1. Sr2RuNbO6 [I4/m]: MACE-MPA-0 (machine-learned potential) formation energy -2.52 eV/atom
2. Pt3PdGeSi3 [#6]: rev-vdW-DF2 density of states within about 0.2 eV of the Fermi level 0.252 states/eV per atom
3. Ga3InN4 [C2/m]: PBE (remark: without LO-TO splitting) highest zone-center phonon 601 cm-1
4. YAlO3 (yttrium monoaluminate) [#167]: PBE energy relative to the Pm-3m structure -107.5 meV/atom
5. W5Mo2N7 [P-6m2], +3% shear strain between [0001] and [11-20]: PBEsol mean distance to the nearest neighbour 2.140 Å, shortest distance from N to its first shell of neighbours 2.120 Å, longest distance from N to its first shell of neighbours 2.279 Å
6. CsCdBr3 (cesium cadmium tribromide) [#194]: PBEsol volume 33.7 Å³/atom [experiment: CsCdBr3 (P63mc): volume = 34.87 Å³/atom (293 K, diffraction)]
7. β-trisilicon tetranitride, +2.25% uniaxial strain along [0001]: PBE lowest optical phonon at the zone centre (negative if imaginary) 172.1 cm⁻¹
8. GeSiO4 [#14]: LAK calculated smallest direct gap 3.340 eV
9. Sc3GaN4 [R-3m]: r2SCAN elastic constant C13 96.65 GPa, elastic constant C33 451.4 GPa, elastic constant C44 112.4 GPa, Poisson's ratio (Hill average) 0.252, longitudinal speed of sound in a polycrystal 8.857 km/s, transverse speed of sound in a polycrystal 5.103 km/s
10. CdMg4S4Te [R3m]: MACE-MPA-0 (machine-learned potential) elastic constant C44 12.21 GPa
11. GaAl2BAs4 [#156]: PBEsol formation energy -0.13 eV/atom
12. TiSiO4 (titanium orthosilicate) [#82]: rigid-ion Morse (force field) elastic constant C44 52.82 GPa, Poisson's ratio (Hill average) 0.357, longitudinal speed of sound in a polycrystal 8.936 km/s, transverse speed of sound in a polycrystal 4.216 km/s, elastic Debye temperature 520.3 K
13. SbInSe2Te, sheet, +0.5% biaxial strain in its plane: PBEsol lowest optical phonon at the zone centre (negative if imaginary) 26.38 cm⁻¹
14. Si7C3 [#160]: BLYP bulk modulus 103 GPa
15. HfO2 [P42/nmc], +2% uniaxial strain along [001]: PBEsol (remark: without LO-TO splitting) highest zone-center phonon 669 cm-1 [experiment: unstrained HfO2 (monoclinic, P21/c): highest zone-centre phonon = 774 cm⁻¹ (highest Raman-active mode, Raman spectroscopy)]
16. Ca2TiSnO6 [#123]: PBEsol shear modulus (Hill average) 95.07 GPa, Young's modulus (Hill average) 241.4 GPa, elastic constant C11 299.2 GPa, elastic constant C12 135.7 GPa, elastic constant C13 93.07 GPa
17. ScInAlGaN4 [#74], -0.8% biaxial strain in the (010) plane: PBEsol energy relative to the unstrained cell 2.111 meV/atom, mean in-plane stress, positive in tension -3.894 GPa
18. WGeV [#107]: SevenNet-l3i5 (machine-learned potential) (remark: without LO-TO splitting) highest zone-center phonon 223 cm-1
19. NaCl-type stannous selenide: CHGNet 0.3.0 (machine-learned potential) longitudinal speed of sound in a polycrystal 2.911 km/s, transverse speed of sound in a polycrystal 0.682 km/s, elastic Debye temperature 76.50 K [experiment: SnSe (Pnma): transverse speed of sound = 1250 m/s, or 1.25 km/s (ultrasonic pulse echo), Debye temperature = 142 K (single crystal, 300 K, from elastic constants, from sound velocities along b, ultrasonic pulse-echo); SnSe (α, Pnma): longitudinal speed of sound = 2717 m/s]
20. ScBi2AlO6 [#146]: PBE volume 13.4 Å³/atom
21. delta-tungsten mononitride, +0.8% biaxial strain in the (0001) plane: revPBE density of states within about 0.2 eV of the Fermi level 0.507 states/eV per atom, mean Fermi velocity 7.083 10⁵ m/s
22. In2GaAlO6 [Cm]: r2SCAN volume 11.7 Å³/atom
23. argutite (germanium(IV) oxide), at 8 GPa: MACE-MPA-0+D3(BJ) (machine-learned potential) bulk modulus 252 GPa [experiment: GeO2 (rutile type, P42/mnm) at ambient pressure: bulk modulus = 250 GPa]
24. Sn2GeSi [#25]: PET-OMat-S (machine-learned potential) lowest optical phonon at the zone centre (negative if imaginary) 57.63 cm⁻¹
25. IrRu3Si4 [Pm]: PBEsol volume 13.4 Å³/atom
26. AuVO2 [#166]: PW91 (remark: doubtful: it relaxed to a cell whose proportions differ from the given one's by over 8%) volume 13.7 Å³/atom
27. Se [C2/m], at 1 GPa: LDA (remark: doubtful: it includes the strain energy of another functional's geometry) enthalpy relative to the P3221 structure 64.63 meV/atom
28. Zr2GeSiO8 [#82], -3% uniaxial strain along [100]: rigid-ion Morse (force field) energy relative to the unstrained cell 10.85 meV/atom, uniaxial stress, positive in tension -11.08 GPa
29. YTaO4 (yttrium orthotantalate) [#4], +1% biaxial strain in the (001) plane: revPBE electron effective mass 1.34 m_e
30. HgBe7Te8 [Pm]: r2SCAN mean distance from the Be site to its 4 nearest neighbours 2.475 Å
31. Zr3Mo4CrN8 [#156], +0.8% uniaxial strain along [0001]: PBEsol (remark: doubtful) volume 10.4 Å³/atom
32. Ca2V3O8 [C2/m]: r2SCAN magnetic moment 0.23 μB/atom